DFT results

Within DFT-PBEsol, CuNiSb in F-43m, cubic is found to have a V/N of 15.8 Å³/atom.
PbCd3Se3Te in Pmm2, orthorhombic (+3% biaxial strain in the (010) plane) was studied in r2SCAN+rVV10, where its V/N equals 33.2 Å³/atom.
Cu2CdSnTe4 in I-42m was studied in evGW@r2SCAN, where its calculated lowest direct band-gap energy E_dir equals 0.291 eV.
As measured, KH2N (P21/m) has a volume of 13.86 Å³/atom (diffraction). KH2N in P2_1/m, monoclinic was studied in optB88-vdW, where its V/N equals 13.1 Å³/atom.
Hf2VNbN4 in P3m1, trigonal was studied in DFT-PBEsol, where its density of states within about 0.2 eV of the Fermi energy equals 0.389 states/eV per atom, its Voigt–Reuss–Hill shear modulus equals 157.6 GPa, its polycrystalline Young's modulus (Hill) equals 402.1 GPa, its c11 equals 543.4 GPa, its c12 equals 154.8 GPa and its c13 equals 177.8 GPa.
Within DFT-PBEsol, LaHfAs in P4/nmm, tetragonal is found to have an ab-plane ρ × λ of 25.66 10⁻¹⁶ Ω m², a ρ0λ along c of 34.82 10⁻¹⁶ Ω m², a Poisson's ratio (Hill) of 0.326, a longitudinal wave velocity of the polycrystalline aggregate of 3.781 km/s, a speed of sound (shear waves, polycrystal) of 1.920 km/s and a Debye temperature ΘD from the average sound velocity of 223.5 K.
Within DFT-PBEsol, Ni2In-type SrF2 in P6_3/mmc, hexagonal is found to have an energy difference ΔE with respect to the fluorite structure of 152.5 meV per atom.
Within MS1, MgPb2SSe2 in P-3m1 is found to have a V/N of 25.5 Å³/atom.
Within TM, K3Sc3Te5Se in Cm, monoclinic is found to have an orientationally averaged effective hole mass (harmonic average) of 0.319 m_0 and a mixing enthalpy with respect to R-3m KScSe2 and R-3m KScTe2 of 8.266 meV per atom.
Within hybrid DFT (HSE06), BeIn2SnAs2P2 in C2, monoclinic (at 1 GPa) (remark: without LO-TO splitting) is found to have a highest phonon wavenumber at q = 0 (without LO–TO splitting) of 544 cm⁻¹.
Mo3S3Se2Te in P3m1, trigonal was studied in hybrid DFT (HSE06), where its calculated band gap equals 0.00 eV.
Within SCAN+rVV10, YAuC2 in Amm2 (on the lattice of YRhC2) is found to have a calculated band gap of 0.00 eV.